DFT results

With GGA-PBE, we obtain for AsMnY (Cmcm, orthorhombic) a largest local spin magnetic moment μ_spin of 3.160 Bohr magnetons.

With PBE+U, we obtain for CrO5Sc2 (Cmc21, orthorhombic) a largest local spin magnetic moment μ_spin of 2.140 Bohr magnetons.

With GGA-PBE, we obtain for As4BaNi2 (Fddd, orthorhombic) a largest local spin magnetic moment μ_spin of 0.000 Bohr magnetons.

Calculations on CoO6TeY (P-31c, trigonal) with PBE+U yield a largest local spin magnetic moment μ_spin of 0.000 Bohr magnetons.

With r²SCAN, we obtain for CsF4OV (Pnma, orthorhombic) a largest local spin magnetic moment μ_spin of 0.000 Bohr magnetons.

Calculations on Hf2O8VZr (Cmmm, orthorhombic) ((001)-plane biaxial strain: -1.2%) with r²SCAN yield a largest local spin magnetic moment μ_spin of 0.993 Bohr magnetons, an elastic strain energy of 4.337 meV atom⁻¹ and a mean biaxial stress (tension positive) of -4.661 GPa.

With r²SCAN, we obtain for CrGaO5Pb2 (Ima2, orthorhombic) a largest local spin magnetic moment μ_spin of 2.860 Bohr magnetons.

With PBE+U, we obtain for SrGdFe4O7 (P21) a largest local spin magnetic moment μ_spin of 6.850 Bohr magnetons.

Calculations on O3TiV (R-3, rhombohedral) (+2% (11-20) biaxial strain, out-of-plane dimension fixed) with WC yield a largest local spin magnetic moment μ_spin of 1.906 Bohr magnetons.

Calculations on B3FeO6Rb (P-1, triclinic) with r²SCAN yield a largest local spin magnetic moment μ_spin of 3.630 Bohr magnetons.

Calculations on FeMoP (Pnma, orthorhombic) with GGA-PBE yield a largest local spin magnetic moment μ_spin of 0.000 Bohr magnetons.

As measured, unstrained Mn2PdPt (alloy, P4/mmm) has an ordered moment of 4.09 μB (for Mn, 296 K, neutron powder diffraction). Calculations on Mn2PdPt (Pmmm, orthorhombic) (under uniaxial strain of +3.6% in the [100] direction) with GGA-PBE yield a largest local spin magnetic moment μ_spin of 3.829 Bohr magnetons.

Experiment gives FeHO2 (Pnma) at ambient pressure an ordered moment of 3.8 μB (powder, for Fe, quoted from Bocquet and Kennedy). With revTPSS, we obtain for FeHO2 (P-1, triclinic) (external pressure of 4 GPa) a largest local spin magnetic moment μ_spin of 3.785 Bohr magnetons.

When Fe3O4 (Fd-3m) is measured, the ordered moment is 3.6 μB (single crystal, for Fe, 298 K, B (octahedral) site, possibly 1.2% Ti, room temperature uncertain). With GGA-PBEsol, we obtain for Fe3O4 (I41md, tetragonal) (remark: doubtful) a largest local spin magnetic moment μ_spin of 3.490 Bohr magnetons.

In the lab, unstrained CoF2 (rutile, P42/mnm) shows an ordered moment of 2.57 μB (powder, for Co, neutron diffraction). With LDA, we obtain for rutile-type CoF2 ((001)-plane biaxial strain: +0.8%) a largest local spin magnetic moment μ_spin of 2.646 Bohr magnetons.

Experiment gives unstrained CrI2 (Cmc21) an ordered moment of 2.95 μB (for Cr, 8 K, time-of-flight neutron powder diffraction). With vdW-DF-C09, we obtain for CrI2 (P21, monoclinic) (+4.5% (010) biaxial strain, out-of-plane dimension fixed) a largest local spin magnetic moment μ_spin of 3.809 Bohr magnetons.

In the lab, NiF2 (P42/mnm) shows an ordered moment of 2 μB (tetragonal, for Ni, 23 K). With GGA-PBE, we obtain for rutile NiF2 (P42/mnm) (remark: doubtful: it relaxed to a cell whose proportions differ from the given one's by over 8%) a largest local spin magnetic moment μ_spin of 1.655 Bohr magnetons.

As measured, unstrained ClOV (Pmmn) has an ordered moment of 1.3 μB (for V, 2 K, neutron powder diffraction). Calculations on ClOV (Pmmn, orthorhombic) ((001)-plane biaxial strain: +0.75%) with r2SCAN+D3(BJ) yield a largest local spin magnetic moment μ_spin of 1.530 Bohr magnetons, an elastic strain energy of 1.145 meV atom⁻¹ and a mean biaxial stress (tension positive) of 1.478 GPa.

Calculations on BiS4V (P2/m, monoclinic) with LDA yield a largest local spin magnetic moment μ_spin of 0.003 Bohr magnetons.

With GGA-PBE, we obtain for HgMnTe2 (P-4m2) a largest local spin magnetic moment μ_spin of 4.093 Bohr magnetons.

In the lab, NiO4W (P2/c) shows an ordered moment of 2.25 μB (single crystal, for Ni, single-crystal neutron diffraction). Calculations on NiO4W (Cmmm, orthorhombic) (AFM, alternating (001) planes) with rev-vdW-DF2 yield a largest local spin magnetic moment μ_spin of 1.280 Bohr magnetons and a relative energy E_rel (FM-initialized state taken as zero) of 6.28 meV per Ni atom.

Calculations on NbO4Ru (P21/c, monoclinic) (external pressure of 4 GPa) with GGA-PBE yield a largest local spin magnetic moment μ_spin of 0.649 Bohr magnetons.

Calculations on Mn2STe (Cm, monoclinic) with GGA-PBEsol yield a largest local spin magnetic moment μ_spin of 3.676 Bohr magnetons.

Calculations on F10Gd3Na (Fm-3m, cubic) with PBE+U yield a largest local spin magnetic moment μ_spin of 6.830 Bohr magnetons.

Experimentally, Cl2Co (R-3m) has an ordered moment of 3.1 μB (rhombohedral, for Co, neutron diffraction). Calculations on CdCl2-type Cl2Co with r2SCAN+rVV10 yield a largest local spin magnetic moment μ_spin of 2.617 Bohr magnetons.

Measurements on Cl4CoLi2 (Cmmm) find an ordered moment of 2.19 μB (for Co, in a crystal that orders only below 7 K, at 3.5 K, by neutron diffraction, on a powder). Calculations on Cl4CoLi2 (Cmmm, orthorhombic) with LDA (VWN)+U yield a largest local spin magnetic moment μ_spin of 2.638 Bohr magnetons.

Experiment gives unstrained NaFeO2 (β, Pna21) an ordered moment of 4.2 μB (for Fe, 290 K). Calculations on NaFeO2 (C2/m) (+0.5% biaxial strain in the (100) plane) with SCAN yield a largest local spin magnetic moment μ_spin of 4.087 Bohr magnetons.

Calculations on Co3Fe3Si2 (R3m, rhombohedral) ((0001)-plane biaxial strain: -3%) with GGA-PBEsol yield a largest local spin magnetic moment μ_spin of 2.632 Bohr magnetons, an elastic strain energy of 33.50 meV atom⁻¹ and a mean biaxial stress (tension positive) of -16.59 GPa.

With GGA-PBE, we obtain for FeNi2O6Te (R3, rhombohedral) a largest local spin magnetic moment μ_spin of 3.702 Bohr magnetons.

With PBE+U, we obtain for MnO6SnSr3 (R-3c, rhombohedral) a largest local spin magnetic moment μ_spin of 4.590 Bohr magnetons.

With r2SCAN+rVV10, we obtain for Co3Li4O8Ta (R-3m, rhombohedral) a largest local spin magnetic moment μ_spin of 2.794 Bohr magnetons.

With r²SCAN, we obtain for F8FeLi5 (Cmmm, orthorhombic) a largest local spin magnetic moment μ_spin of 4.260 Bohr magnetons.